{"compound": "BaCaBi", "space_group": "P4/nmm, tetragonal", "system": "on the lattice of BaCaSb", "method": "PET-MAD-S 1.6 (machine-learned potential)", "bulk modulus B0 [GPa]": 32}
{"compound": "C34H24O2", "space_group": "C2/c", "method": "rVV10", "bulk modulus B0 [GPa]": 12}
{"compound": "InAlW2O8", "space_group": "P-3m1, trigonal", "method": "MACE-MPA-0 (machine-learned potential)", "bulk modulus B0 [GPa]": 44}
{"compound": "K3NaAg2SbBi", "space_group": "P1, triclinic", "method": "PET-OMat-S (machine-learned potential)", "bulk modulus B0 [GPa]": 16}
{"compound": "chalcopyrite cadmium germanium phosphide", "space_group": "I-42d, tetragonal", "method": "GGA-PBEsol", "bulk modulus B0 [GPa]": 75}
{"compound": "CoIr4Zn", "space_group": "P4/mmm", "method": "PET-OMat-S (machine-learned potential)", "bulk modulus B0 [GPa]": 241}
{"compound": "MgZrCoIn", "space_group": "F-43m, cubic", "method": "r²SCAN", "bulk modulus B0 [GPa]": 113}
{"compound": "Na4Li4HfTiO8", "space_group": "P-1, triclinic", "method": "MACE-MPA-0 (machine-learned potential)", "bulk modulus B0 [GPa]": 68}
{"compound": "CrVNbN3", "space_group": "I4mm, tetragonal", "method": "SevenNet-0 (machine-learned potential)", "remark": "doubtful: it relaxed to a cell whose proportions differ from the given one's by over 8%", "bulk modulus B0 [GPa]": 272}
{"compound": "CsMnVF6", "space_group": "P-31m, trigonal", "method": "SevenNet-0 (machine-learned potential)", "bulk modulus B0 [GPa]": 29}
{"compound": "Ag2Se (silver selenide)", "space_group": "Cmcm, orthorhombic", "method": "GGA-PBEsol", "bulk modulus B0 [GPa]": 29}
{"compound": "NaCdI3", "space_group": "R-3, rhombohedral", "method": "GGA-PBEsol", "bulk modulus B0 [GPa]": 19}
{"compound": "Zr2N2Te", "space_group": "Immm, orthorhombic", "method": "PET-OMat-S (machine-learned potential)", "bulk modulus B0 [GPa]": 104}
{"compound": "CdSe (cadmium selenide)", "space_group": "P63/mmc, hexagonal", "method": "rev-vdW-DF2", "bulk modulus B0 [GPa]": 50, "experiment": "CdSe (wurtzite, P63mc): bulk modulus 53 GPa"}
{"compound": "VNi2Ge", "space_group": "P21/m, monoclinic", "method": "SevenNet-l3i5 (machine-learned potential)", "bulk modulus B0 [GPa]": 161}
{"compound": "Zr2Co2Au", "space_group": "Immm", "method": "PET-OMat-S (machine-learned potential)", "bulk modulus B0 [GPa]": 148}
{"compound": "NbWCr4", "space_group": "Pmma", "method": "PET-OMat-S (machine-learned potential)", "bulk modulus B0 [GPa]": 228}
{"compound": "TiAu6Al6", "space_group": "Immm, orthorhombic", "method": "EAM (force field)", "remark": "doubtful: it relaxed to a cell whose proportions differ from the given one's by over 8%", "bulk modulus B0 [GPa]": 103}
{"compound": "PbCd2Se2Te", "space_group": "P3m1, trigonal", "method": "PET-OMAD-S (machine-learned potential)", "bulk modulus B0 [GPa]": 56}
{"compound": "V2PtNi3", "space_group": "P4/mmm, tetragonal", "method": "GGA-PBEsol", "bulk modulus B0 [GPa]": 240}
{"compound": "Li8Ag", "space_group": "I4/mmm, tetragonal", "method": "PET-OMAD-S (machine-learned potential)", "bulk modulus B0 [GPa]": 18}
{"compound": "V4AuAlSi2", "space_group": "P-6m2, hexagonal", "method": "r²SCAN", "bulk modulus B0 [GPa]": 135}
{"compound": "MoRuCoSi3", "space_group": "Pmm2", "method": "PET-OMat-S (machine-learned potential)", "bulk modulus B0 [GPa]": 176}
{"compound": "Cd3SbBr3", "space_group": "Pm, monoclinic", "method": "MACE-MPA-0 (machine-learned potential)", "bulk modulus B0 [GPa]": 13}
{"compound": "C5H12Te4", "space_group": "I-4, tetragonal", "method": "rVV10", "bulk modulus B0 [GPa]": 13}
{"compound": "Cd3ZnSTeSe2", "space_group": "Amm2, orthorhombic", "method": "PET-OMAD-S (machine-learned potential)", "bulk modulus B0 [GPa]": 50}
{"compound": "V2SiN2S2", "space_group": "P-6m2, hexagonal", "method": "PET-MAD-S 1.6 (machine-learned potential)", "bulk modulus B0 [GPa]": 197}
{"compound": "In2Ga2S3Te", "space_group": "Pm, monoclinic", "method": "GGA-PBEsol", "bulk modulus B0 [GPa]": 36}
{"compound": "CrCo2NiN", "space_group": "P4/mmm, tetragonal", "method": "SevenNet-l3i5 (machine-learned potential)", "bulk modulus B0 [GPa]": 194}
{"compound": "NbWIrCu", "space_group": "Pmm2, orthorhombic", "method": "GGA-PBEsol", "bulk modulus B0 [GPa]": 269}
{"compound": "GdAu2Pb", "space_group": "Fm-3m", "method": "GGA-PBEsol", "bulk modulus B0 [GPa]": 92}
{"compound": "RhIn2", "space_group": "Fm-3m, cubic", "method": "PET-OMat-S (machine-learned potential)", "bulk modulus B0 [GPa]": 91}